With HISS, we obtain for Sn substituting for Be in orthorhombic BeSiN2 in Pna21 (1 in 8) a calculated widest gap near the Fermi level of 3.570 eV and a calculated gap between filled and empty levels of 2.452 eV.

Calculations on Cr substituting for Cu (site 1 of 2) in enargite-type Cu$_{3}$PS$_{4}$ (dopant: Cr, 16.7%) with DD-r2SCANH yield a calculated widest gap near the Fermi level of 1.512 eV, a calculated gap between filled and empty levels of 1.512 eV, a net spin moment of the cell of 5 μB and a largest spin moment on one atom of 3.994 μB.

Calculations on Ta substituting for Ga in zinc-blende GaSb in F-43m (3.7% Ta) with r²SCAN yield a calculated widest gap near the Fermi level of 0.243 eV and a calculated gap between filled and empty levels of 0.243 eV. In experiments on undoped GaSb (zincblende, F-43m), the band gap is 0.81 eV (4 K).

Calculations on tetragonal PdS with HSE06 yield a calculated widest gap near the Fermi level of 0.876 eV and a calculated gap between filled and empty levels of 0.876 eV. Measurements on it find a band gap of 1.6 eV (approximate, n-type).

With r2SCANh, we obtain for a neutral F vacancy in cubic rubidium calcium zinc fluoride Rb$_{2}$CaZnF$_{6}$ in Fm$\bar{3}$m, No. 225 (cell size N$_{atoms}$ = 40) a calculated widest gap near the Fermi level of 4.547 eV, a calculated gap between filled and empty levels of 1.734 eV, a net spin moment of the cell of 1 μB and a largest spin moment on one atom of 0.117 μB.

Calculations on Hf substituting for Y in orthorhombic yttrium vanadium oxide YVO$_{4}$ in Cmcm, No. 63 (1 out of 6) with GGA-PBEsol (remark: doubtful: the moment doesn't fit the electron count, so bands are partly filled on this k-mesh) yield a calculated widest gap near the Fermi level of 3.182 eV and a calculated gap between filled and empty levels of 0.000 eV. As measured, undoped YVO4 (I41/amd) has a band gap of 3.5 eV (host of activated phosphor).

Calculations on reidite (ZrSiO4) in I41/a with HSE06 yield a calculated widest gap near the Fermi level of 6.037 eV and a calculated gap between filled and empty levels of 6.037 eV. Experiment gives ZrSiO4 (I41/amd) a band gap of 7.1 eV (estimate from synchrotron-excited luminescence spectra).

With GW (G0W0@r2SCAN), we obtain for orthorhombic CsI$_{2}$Br in Pnma, No. 62 a calculated widest gap near the Fermi level of 4.056 eV and a calculated gap between filled and empty levels of 4.056 eV.

Calculations on Sc substituting for Ti in trigonal Sn$_{3}$TiS$_{2}$Se$_{6}$ in P3m1, No. 156 (1 out of 4) with HSE06+D3(BJ) yield a calculated widest gap near the Fermi level of 0.721 eV and a calculated gap between filled and empty levels of 0.000 eV.

With PBEsol+D3, we obtain for rhombohedral barium lead fluoride BaPbF$_{6}$ in R$\bar{3}$m, No. 166 (remark: doubtful) a calculated widest gap near the Fermi level of 3.953 eV.

With LDA, we obtain for Ga substituting for Al (site 6 of 6) in orthorhombic ordered AlP$_{0.875}$As$_{0.125}$ in Amm2, No. 38 (1 out of 16) a calculated widest gap near the Fermi level of 1.409 eV and a calculated gap between filled and empty levels of 1.409 eV.

Calculations on a neutral Pb vacancy (site 4 of 7) in monoclinic Pb$_{7}$S$_{5}$SeTe in Cm, No. 8 (cell size N$_{atoms}$ = 42) with r2SCAN+rVV10 yield a calculated widest gap near the Fermi level of 0.750 eV and a calculated gap between filled and empty levels of 0.000 eV.

Calculations on orthorhombic indium manganese bromide InMnBr$_{3}$ in Pnma, No. 62 with DD-r2SCANH yield a calculated widest gap near the Fermi level of 3.104 eV, a calculated gap between filled and empty levels of 3.104 eV and a largest spin moment on one atom of 4.657 μB.

Calculations on neutral interstitial Te in rhombohedral magnesium cadmium telluride MgCd$_{5}$Te$_{6}$ in R3, No. 146 (cell size N$_{atoms}$ = 24) with r2SCAN+D3(BJ) yield a calculated widest gap near the Fermi level of 0.660 eV and a calculated gap between filled and empty levels of 0.660 eV.

Calculations on Ga substituting for Mg in karrooite (MgTi2O5) in Cmcm (16.7% Ga) with HSE06 (remark: doubtful: a hybrid seldom loses a moment, so this one has probably kept a false state from its start) yield a calculated widest gap near the Fermi level of 4.410 eV, a calculated gap between filled and empty levels of 0.000 eV, a net spin moment of the cell of 0.000 μB and a largest spin moment on one atom of 0.000 μB. In the lab, undoped MgTi2O5 (pseudobrookite, Cmcm) shows a band gap of 3.4 eV.

With GGA-PBEsol, we obtain for KLaSiS4 in P21 a calculated widest gap near the Fermi level of 2.598 eV and a calculated gap between filled and empty levels of 2.598 eV.